First-principles data

## zinc-blende cadmium sulfide (F-43m, #216)
DFT (PBE) results
cell volume per atom: 26 A^3/atom
observed: volume 24.81 Å³/atom (diffraction)

## InBiSc2Te6 (Pm, #6)
PET-MAD-S 1.6+D3(BJ) (machine-learned potential) results
cell volume per atom: 31 A^3/atom

## InAlO3 (Cm, #8)
DFT (PBE) results
cell volume per atom: 12 A^3/atom

## ordered CdBiO2Br0.5Cl0.5 (Pm, #6)
PBE+D3(BJ) results
cell volume per atom: 20 A^3/atom